r2SCAN+D4 predicts that β-HfNBr (R-3m) has a mean atomic volume of 18.6 Å³ per atom. Experiment gives HfNBr (Pmmn) a volume of 21.12 Å³/atom (diffraction). r²SCAN predicts that NiHg (Pm-3m, No. 221) has a mean atomic volume of 15.1 Å³ per atom. Experimentally, NiHg (P4/mmm) has a volume of 13.99 Å³/atom (diffraction).